Calculated properties

At the r2SCAN+rVV10 level, V substituting for Bi in rhombohedral Bi2Se3 (space group R-3m) (1 in 14) shows a unit cell dimension a of 4.110 Å, a c-axis lattice parameter of 29.21 Å, a ⟨d⟩ from the doped site to its 6 NNs of 2.650 Å and a relative variation of the volume per atom of -2.240 %.
At the r2SCAN+SOC level, a (101)-oriented surface of Ta$_4$W$_5$ (space group I4/mmm) (film thickness 6.1 Å) (remark: doubtful: it includes the strain energy of another functional's geometry) shows a specific surface energy of 3.60 J/m².
At the MS1 level, a (100)-oriented surface of CN$_2$Ti$_3$ (space group P4/nmm) (film thickness 9.0 Å) shows a DOS near E$_F$ (about ±0.2 eV) of 0.396 states/eV per atom.
According to PBEsol+SOC, a (101)-oriented surface of Fe$_2$Ir$_3$Zn (space group P4/mmm) (film thickness 5.2 Å) has a specific surface energy of 2.49 J/m².
According to GGA-PBEsol, substitutional platinum on the silver site (Pt$_{Ag}$) in AgCN$_4$H$_4$ (space group P$\bar{1}$) (site fraction 1/4) has a total magnetization of the cell of 1 μ_B and a largest local magnetic moment (spin contribution) of 0.557 μ_B.
According to r2SCAN meta-GGA, substitutional silver on the copper site (Ag$_{Cu}$) in Ba$_2$CuIrO$_6$ (space group Fm$\bar{3}$m) (site fraction 1/4) (remark: doubtful) has a DOS near E$_F$ (about ±0.4 eV) of 0.388 states/eV per atom, a total magnetization of the cell of 15.59 μ_B and a largest local magnetic moment (spin contribution) of 1.292 μ_B.
According to optB88-vdW, substitutional silver on the titanium site (Ag$_{Ti}$) (6-fold site) in NiTi$_2$ (space group Fd$\bar{3}$m) (site fraction 1/16) has a DOS near E$_F$ (about ±0.4 eV) of 1.478 states/eV per atom.
According to r2SCAN meta-GGA, substitutional chlorine on the selenium site (Cl$_{Se}$) (site 1 of 3) in a sheet of In$_6$S$_2$Se$_3$Te (11.1% Cl doping) (remark: doubtful) has a work function of 3.86 eV.
According to r2SCAN meta-GGA, Br$_6$CaIn$_2$Pb (space group R3) has an elastic stiffness constant C$_{33}$ of 18.19 GPa, an elastic stiffness constant C$_{44}$ of 7.56 GPa, a Poisson's ratio (Voigt–Reuss–Hill average) of 0.374, an aggregate compressional wave velocity V$_P$ of 2.432 km/s, a transverse wave speed c$_T$ in a polycrystalline solid of 1.092 km/s and a Debye temperature Θ$_D$ from the average sound velocity of 110.1 K.
At the optB86b-vdW level, InLaZn$_2$ (space group Pmma) shows a DOS near E$_F$ (about ±0.2 eV) of 0.429 states/eV per atom.
At the BEEF-vdW level, the (101) surface of BaScAs (space group P4/nmm) (15.9 Å film) shows a DOS near E$_F$ (about ±0.2 eV) of 1.134 states/eV per atom.
According to r2SCAN meta-GGA, AgNi2Pd2Sn (space group Imm2) has an average bond length from Pd to its 6 closest atoms of 2.592 Å.
According to HISS, Ag$_2$GeTe$_3$ (space group Cmc2$_1$) has a computed minimum direct band gap of 1.011 eV.
According to GGA-PBEsol, a (11$\bar{2}$0)-oriented surface of CoO$_6$Pt$_2$ (space group P$\bar{3}$1m) (film thickness 10.2 Å) has a DOS near E$_F$ (about ±0.2 eV) of 0.604 states/eV per atom, a spin polarization P close to the Fermi level of -29.42 % and a largest local magnetic moment (spin contribution) of 2.298 μ_B.
According to r2SCAN meta-GGA, a (11$\bar{2}$0)-oriented surface of LaNi$_4$Sn$_2$Y (space group P$\bar{6}$m2) (film thickness 6.5 Å) has a mean nearest-neighbour (NN) spacing of 2.611 Å, a z$_{max}$ − z$_{min}$ of the slab's atomic positions of 4.472 Å and a minimum interatomic distance of 2.502 Å.
According to GGA-PBEsol, a (010)-oriented surface of BeCd$_2$MgTe$_4$ (space group Cm) (film thickness 4.4 Å) has an electron affinity χ of 3.17 eV.
At the DD-r2SCANH level, a neutral gadolinium-site vacancy (V$_{Gd}$) in ClGdH$_2$O$_2$ (space group P2$_1$/m) (24-atom supercell) (remark: doubtful) shows a computed maximum gap around the Fermi energy of 3.943 eV.
According to HSE06 hybrid DFT, substitutional cadmium on the zinc site (Cd$_{Zn}$) in Mg$_3$Zn$_2$ (space group C2/m) (site fraction 1/12) has a ΔE$_{sub}$ of 0.05 eV.
At the r2SCAN+rVV10 level, As$_2$Mn$_2$S$_3$Se$_5$ (space group P1) shows an E$_f$ of -0.39 eV atom⁻¹.
At the GGA-PBEsol level, a neutral scandium-on-silver antisite (Sc$_{Ag}$) in AgIrScZr (space group F$\bar{4}$3m) (32-atom supercell, referenced to the pure elements) shows a defect formation enthalpy ΔH$_f$ of 0.61 eV.
According to PET-OMat-S (machine-learned potential), substitutional manganese on the copper site (Mn$_{Cu}$) in AuCu I (site fraction 1/16) has a ΔE$_{sub}$ of 0.04 eV.
At the HSE06 hybrid DFT level, a (010)-oriented surface of GaGeLaZn$_2$ (space group Imm2) (film thickness 6.4 Å) (remark: doubtful) shows a DOS near E$_F$ (about ±0.2 eV) of 0.450 states/eV per atom.
At the GGA-PBEsol level, Ag$_2$F$_5$ (space group C2/c) shows a volume of 14.7 A^3/atom. As measured, Ag2F5 (P-1) has a volume of 13.96 Å³/atom (diffraction).
At the HISS level, a (110)-oriented surface of NbV$_5$W$_4$ (space group P4/mmm) (film thickness 8.6 Å) shows a work function of 4.96 eV.